According to revPBE, SnSi2Ge3 (space group No. 156) (remark: doubtful) has a polycrystalline shear modulus in the Voigt-Reuss-Hill approximation of 32.25 GPa, a polycrystalline Young's modulus (Hill) of 81.68 GPa, an elastic stiffness coefficient c11 of 98.76 GPa, an elastic stiffness coefficient c12 of 48.28 GPa, an elastic stiffness coefficient c13 of 24.24 GPa and an elastic stiffness coefficient c33 of 133.9 GPa.
At the PET-OMAD-S (machine-learned potential) level, InAgPBr (space group No. 10) shows a polycrystalline shear modulus in the Voigt-Reuss-Hill approximation of 17.48 GPa and a polycrystalline Young's modulus (Hill) of 47.85 GPa.
At the PET-OMat-S (machine-learned potential) level, VTa2Ti2N5 (space group No. 107) shows a polycrystalline shear modulus in the Voigt-Reuss-Hill approximation of 129.6 GPa, a polycrystalline Young's modulus (Hill) of 337.7 GPa, an elastic stiffness coefficient c11 of 483.2 GPa, an elastic stiffness coefficient c12 of 247.9 GPa, an elastic stiffness coefficient c13 of 155.9 GPa and an elastic stiffness coefficient c33 of 494.8 GPa.
According to MACE-MPA-0 (machine-learned potential), Nb2HfBa3O9 (space group No. 123) has a polycrystalline shear modulus in the Voigt-Reuss-Hill approximation of 78.27 GPa, a polycrystalline Young's modulus (Hill) of 201.3 GPa, a Poisson's ratio (Voigt–Reuss–Hill average) of 0.286, a polycrystalline longitudinal sound velocity of 6.097 km/s, a transverse wave speed cT in a polycrystalline solid of 3.340 km/s and an elastic Debye temperature θD of 454.5 K.
According to MACE-MPA-0 (machine-learned potential), L12 InPt3 (space group No. 221) has a polycrystalline shear modulus in the Voigt-Reuss-Hill approximation of 59.25 GPa, a polycrystalline Young's modulus (Hill) of 160.9 GPa, an elastic stiffness coefficient c11 of 243.3 GPa, an elastic stiffness coefficient c12 of 161.6 GPa, an elastic stiffness coefficient c44 of 75.99 GPa and a Poisson's ratio (Voigt–Reuss–Hill average) of 0.358.
At the MEAM (force field) level, NiFe2Mn (space group No. 12) shows a polycrystalline shear modulus in the Voigt-Reuss-Hill approximation of 52.80 GPa and a polycrystalline Young's modulus (Hill) of 142.7 GPa.
At the SevenNet-l3i5 (machine-learned potential) level, NiRhAl3 (space group P3m1) shows a polycrystalline shear modulus in the Voigt-Reuss-Hill approximation of 51.91 GPa, a polycrystalline Young's modulus (Hill) of 139.7 GPa, an elastic stiffness coefficient c11 of 214.4 GPa, an elastic stiffness coefficient c12 of 117.6 GPa, an elastic stiffness coefficient c13 of 109.7 GPa and an elastic stiffness coefficient c33 of 260.7 GPa.
At the EAM (force field) level, FePd (space group No. 123) (lattice fixed to that of NiFe) shows a polycrystalline shear modulus in the Voigt-Reuss-Hill approximation of 69.30 GPa, a polycrystalline Young's modulus (Hill) of 194.3 GPa, an elastic stiffness coefficient c11 of 499.7 GPa, an elastic stiffness coefficient c12 of 178.8 GPa, an elastic stiffness coefficient c13 of 310.2 GPa and an elastic stiffness coefficient c33 of 375.9 GPa.
According to MACE-MPA-0 (machine-learned potential), FeMnBa2O6 (space group No. 123) has a polycrystalline shear modulus in the Voigt-Reuss-Hill approximation of 74.25 GPa, a polycrystalline Young's modulus (Hill) of 183.9 GPa, an elastic stiffness coefficient c11 of 197.4 GPa, an elastic stiffness coefficient c12 of 67.01 GPa, an elastic stiffness coefficient c13 of 82.49 GPa and an elastic stiffness coefficient c33 of 198.1 GPa.
At the PBE+D3(BJ) level, HAlO2 (space group Pmn21) shows a polycrystalline shear modulus in the Voigt-Reuss-Hill approximation of 145.1 GPa, a polycrystalline Young's modulus (Hill) of 337.9 GPa and an energy per atom referenced to the Pnma structure of 21.01 meV per atom. Experimentally, it has a shear modulus of 145.2 GPa (single crystal, Brillouin scattering).
According to PBEsol, BaBrI (space group No. 216) (external pressure of 4 GPa) has a polycrystalline shear modulus in the Voigt-Reuss-Hill approximation of 7.43 GPa, a polycrystalline Young's modulus (Hill) of 21.04 GPa, an elastic stiffness coefficient c11 of 63.84 GPa, an elastic stiffness coefficient c12 of 30.75 GPa and an elastic stiffness coefficient c44 of 4.05 GPa.
According to PET-MAD-S 1.6 (machine-learned potential), GaBiN2 (space group No. 123) has a polycrystalline shear modulus in the Voigt-Reuss-Hill approximation of 84.96 GPa, a polycrystalline Young's modulus (Hill) of 216.1 GPa, an elastic stiffness coefficient c11 of 268.5 GPa, an elastic stiffness coefficient c12 of 94.28 GPa, an elastic stiffness coefficient c13 of 105.3 GPa and an elastic stiffness coefficient c33 of 273.5 GPa.
According to PBEsol, zinc metastannate (ZnSnO3) (space group No. 12) has a polycrystalline shear modulus in the Voigt-Reuss-Hill approximation of 47.20 GPa and a polycrystalline Young's modulus (Hill) of 126.2 GPa.
According to GFN1-xTB (tight binding), Ga6PAs5 (space group No. 156) has a polycrystalline shear modulus in the Voigt-Reuss-Hill approximation of 28.62 GPa, a polycrystalline Young's modulus (Hill) of 73.75 GPa, an elastic stiffness coefficient c11 of 101.1 GPa, an elastic stiffness coefficient c12 of 40.65 GPa, an elastic stiffness coefficient c13 of 33.94 GPa and an elastic stiffness coefficient c33 of 103.2 GPa.
According to SevenNet-l3i5 (machine-learned potential), hafnium silicate (HfSiO4) (space group No. 65) has a polycrystalline shear modulus in the Voigt-Reuss-Hill approximation of 127.9 GPa, a polycrystalline Young's modulus (Hill) of 326.4 GPa, a Poisson's ratio (Voigt–Reuss–Hill average) of 0.276, a polycrystalline longitudinal sound velocity of 7.550 km/s, a transverse wave speed cT in a polycrystalline solid of 4.203 km/s and an elastic Debye temperature θD of 639.6 K. Experiment gives HfSiO4 (I41/amd) a Young's modulus of 297 GPa (powder, nanoindentation).
According to MACE-MPA-0 (machine-learned potential), IrSrBaO4 (space group No. 107) has a polycrystalline shear modulus in the Voigt-Reuss-Hill approximation of 46.95 GPa, a polycrystalline Young's modulus (Hill) of 123.7 GPa, an elastic stiffness coefficient c11 of 171.1 GPa, an elastic stiffness coefficient c12 of 83.40 GPa, an elastic stiffness coefficient c13 of 75.22 GPa and an elastic stiffness coefficient c33 of 212.1 GPa.
According to PET-OMAD-S (machine-learned potential), Pb5C2Ge3 (space group I-4m2) has a polycrystalline shear modulus in the Voigt-Reuss-Hill approximation of 18.62 GPa, a polycrystalline Young's modulus (Hill) of 49.99 GPa, an elastic stiffness coefficient c11 of 80.33 GPa, an elastic stiffness coefficient c12 of 34.51 GPa, an elastic stiffness coefficient c13 of 44.37 GPa and an elastic stiffness coefficient c33 of 68.94 GPa.
According to PET-OMAD-S (machine-learned potential), Zn3Mg2Se2Te3 (space group No. 160) has a polycrystalline shear modulus in the Voigt-Reuss-Hill approximation of 17.97 GPa, a polycrystalline Young's modulus (Hill) of 47.76 GPa, an elastic stiffness coefficient c11 of 74.24 GPa, an elastic stiffness coefficient c12 of 33.95 GPa, an elastic stiffness coefficient c13 of 29.76 GPa and an elastic stiffness coefficient c33 of 82.24 GPa.
At the PBE level, GaInSb2 (space group No. 156) (remark: doubtful) shows a polycrystalline shear modulus in the Voigt-Reuss-Hill approximation of 22.53 GPa, a polycrystalline Young's modulus (Hill) of 56.80 GPa, an elastic stiffness coefficient c11 of 71.22 GPa, an elastic stiffness coefficient c12 of 25.99 GPa, an elastic stiffness coefficient c13 of 18.75 GPa and an elastic stiffness coefficient c33 of 86.76 GPa.
According to PET-OMat-S (machine-learned potential), WTa3 (space group P4/mmm) has a polycrystalline shear modulus in the Voigt-Reuss-Hill approximation of 40.29 GPa, a polycrystalline Young's modulus (Hill) of 113.5 GPa, an elastic stiffness coefficient c11 of 259.6 GPa, an elastic stiffness coefficient c12 of 184.8 GPa, an elastic stiffness coefficient c13 of 176.0 GPa and an elastic stiffness coefficient c33 of 267.6 GPa.
At the PET-OMat-S (machine-learned potential) level, AlYSc2N4 (space group No. 8) shows a polycrystalline shear modulus in the Voigt-Reuss-Hill approximation of 113.4 GPa, a polycrystalline Young's modulus (Hill) of 277.5 GPa, a Poisson's ratio (Voigt–Reuss–Hill average) of 0.224, a polycrystalline longitudinal sound velocity of 8.294 km/s, a transverse wave speed cT in a polycrystalline solid of 4.949 km/s and an elastic Debye temperature θD of 717.6 K.
According to PET-MAD-S 1.6 (machine-learned potential), Ga4Sb2AsP (space group No. 111) has a polycrystalline shear modulus in the Voigt-Reuss-Hill approximation of 36.40 GPa, a polycrystalline Young's modulus (Hill) of 90.36 GPa, an elastic stiffness coefficient c11 of 91.25 GPa, an elastic stiffness coefficient c12 of 41.68 GPa, an elastic stiffness coefficient c13 of 41.44 GPa and an elastic stiffness coefficient c33 of 92.40 GPa.
According to PBE, gamma-tin nitride has a polycrystalline shear modulus in the Voigt-Reuss-Hill approximation of 93.63 GPa, a polycrystalline Young's modulus (Hill) of 234.8 GPa, an elastic stiffness coefficient c11 of 241.6 GPa, an elastic stiffness coefficient c12 of 117.9 GPa and an elastic stiffness coefficient c44 of 123.6 GPa. In the lab, Sn3N4 (Fd-3m) shows a shear modulus of 64 GPa (γ, spinel, nanoindentation).
At the GFN1-xTB (tight binding) level, Al2PAs (space group No. 8) shows a polycrystalline shear modulus in the Voigt-Reuss-Hill approximation of 33.67 GPa, a polycrystalline Young's modulus (Hill) of 86.83 GPa, a Poisson's ratio (Voigt–Reuss–Hill average) of 0.289, a Vickers hardness predicted by an empirical model of 5.084 GPa, a polycrystalline longitudinal sound velocity of 6.059 km/s and a transverse wave speed cT in a polycrystalline solid of 3.299 km/s.